Computed values

| crystal | symmetry | system | measured | method | cell volume per atom [Å^3/atom] |
|---|---|---|---|---|---|
| SrCu2O3 | Pmmn | -3% uniaxial strain along [001] | - | BLYP | 14 |
| ScNiGa | P-62m | - | - | r²SCAN | 15 |
| Hf4NbCrN6 | Amm2 | - | - | PET-OMat-S (machine-learned potential) | 11 |
| Zn4Cd6SeSTe8 | P1 | +0.5% biaxial strain in the (001) plane | - | Stillinger-Weber (force field) | 30 |
| GdAgSe2 | I41md | at 3 GPa | - | r²SCAN | 24 |
| Ti2Au3 | Cmcm | - | - | HSE06 | 17 |
| BaPtO3 | Cmcm | - | - | MACE-MPA-0 (machine-learned potential) | 14 |
| MgV2ZrO6 | R3 | opposite spins on successive (0001) layers | - | r²SCAN | 11 |
| LaY2In3Se6 | C2/c | - | - | HSE06 | 30 |
| C4H12P10S8 | P-1 | at 2 GPa | - | rVV10 | 15 |
| VFeCoGa | F-43m | uniaxial strain ∥ [001]: -0.8% | - | MS1 | 12 |
| ordered InP0.5As0.5 | P4/mmm | - | - | PET-MAD-S 1.6 (machine-learned potential) | 22 |
| Ti2NbCu3 | Amm2 | - | - | PBEsol | 14 |
| Pd8Mn | I4/mmm | ISPIN = 1 | - | PBEsol | 14 |
| Ca2SnO4 | Pbam | +1.5% isotropic strain within the (010) plane | unstrained Ca2SnO4 (Pbam): volume 13.02 Å³/atom (diffraction) | PBEsol | 13 |
| AuIF6 | Fm-3m | - | - | PBEsol | 21 |
| Ca2ZrS2Se2 | I4/mmm | - | - | r²SCAN | 26 |
| AgHgAl2O4 | P-6m2 | - | - | PBEsol | 12 |
| Ga4AlP3Sb2 | Imm2 | - | - | PBEsol | 23 |
| MnIrCoAl | P4222 | - | - | PBEsol | 12 |
| AgIn6Sn | P4/mmm | - | - | PBEsol | 24 |
| CoPdNi4 | C2/m | -3% uniaxial strain along [100] | - | PET-OMat-S (machine-learned potential) | 12 |
| Ba6Re2N6O | R-3 | -0.8% isotropic strain within the (0001) plane | - | PBEsol | 21 |
| TaNbWMo | F-43m | uniaxial strain ∥ [001]: +1.5% | - | MS1 | 17 |